Computed values

We ran r²SCAN+U on Lu3CuO6 in P-1 and found that its cell volume per atom is 12.2 Å³ per atom.

We ran DFT-r2SCAN on GeSeS in I212121 and found that its cell volume per atom is 26.3 Å³ per atom.

When Ti8FeCu3 in P4/mmm is calculated with DFT-r2SCAN, the cell volume per atom is 14.9 Å³ per atom.

We ran DFT-r2SCAN on MgHg2Te3 in Cc and found that its cell volume per atom is 34.9 Å³ per atom.

We ran DFT-r2SCAN on Ru2P in Pnma and found that its cell volume per atom is 13.1 Å³ per atom. Experiment gives it a volume of 13.09 Å³/atom (diffraction).

We ran r²SCAN+U on Co3In2O8 in C2/m and found that its cell volume per atom is 10.4 Å³ per atom.

When Hf15Ge16Sb in Cm is calculated with DFT-PBEsol, the cell volume per atom is 18.1 Å³ per atom.

We ran DFT-HSE06 on BaBeS2 in I-42d and found that its cell volume per atom is 21.9 Å³ per atom.

When Rb2RuONI5 in Pnma is calculated with r²SCAN+rVV10, the cell volume per atom is 34.0 Å³ per atom.

When Sc2PtSi in Amm2 is calculated with DFT-r2SCAN, the cell volume per atom is 18.6 Å³ per atom.

When Si2BAs in I-42d is calculated with DFT-r2SCAN, the cell volume per atom is 16.2 Å³ per atom.

When CdZn4Se4S in Imm2 is calculated with DFT-HSE06, the cell volume per atom is 23.6 Å³ per atom.

When Zr6O in P-31m is calculated with DFT-PBEsol, the cell volume per atom is 19.7 Å³ per atom.

When La4AuTe3 in Cmmm is calculated with r²SCAN+rVV10, the cell volume per atom is 33.0 Å³ per atom.

When Nb7Si8PO32 in Fmm2 is calculated with DFT-r2SCAN, the cell volume per atom is 10.7 Å³ per atom.

We ran DFT-r2SCAN on Sr6Ca2Co5Fe3O24 in P2 and found that its cell volume per atom is 10.9 Å³ per atom.